According to PET-MAD-S 1.6 (machine-learned potential), CaHe2TiF6 (space group Fm-3m) has a bulk modulus of 56 GPa.
According to hybrid DFT (HSE06), B1 strontium oxide (-1.6% strain applied along the [111] axis) has a theoretical smallest direct gap of 4.864 eV. Measurements on SrO (Fm-3m) find a smallest direct gap of 5.79 eV (at X, at an unstated temperature, by optical measurements, on a single crystal).
According to vdW-DF2, MoTa7 (space group Cmmm) (biaxially strained by -0.8% in the (010) plane) has a density of states within about 0.2 eV of the Fermi level of 1.181 states/eV per atom.
According to HSE06+BSE, ClCs3F2 (space group P-3m1) has a binding energy of the lowest direct exciton of 0.944 eV, an energy of the lowest bright exciton of 5.337 eV and a refractive index at 589 nm with excitons of 1.672.
According to DFT-PBEsol, ferroelectric LiTaO3 (space group R3c) (+1.5% uniaxial strain along [0001]) has a lowest optical phonon at the zone centre (negative if imaginary) of 139.2 cm⁻¹, a mean lattice thermal conductivity at 300 K of 5.832 W/(m K), a lattice thermal conductivity across the c axis at 300 K of 5.090 W/(m K) and a mean lattice thermal conductivity at 300 K with a single isotope of each element of 5.842 W/(m K). As measured, unstrained LiTaO3 (R3c) has a thermal conductivity of 4.4 W/(m K) (298 K) and a thermal conductivity of 4.2 W/(m K) (single crystal).
According to DFT-PBEsol, GaAlS3 (space group Cc) (+1% uniaxial strain along [001]) has a lowest optical phonon at the zone centre (negative if imaginary) of 73.32 cm⁻¹, a mean electronic relative permittivity of 5.667 and a long-wavelength refractive index (mean over directions) of 2.380.
At the hybrid DFT (HSE06) level, HfNTa2 (space group P4/nmm) (at a pressure of 6 GPa) shows a density of states within about 0.2 eV of the Fermi level of 0.451 states/eV per atom.
According to GAM, Be2CdTe4Zn (space group P3m1) has a lowest optical phonon at the zone centre (negative if imaginary) of 29.18 cm⁻¹.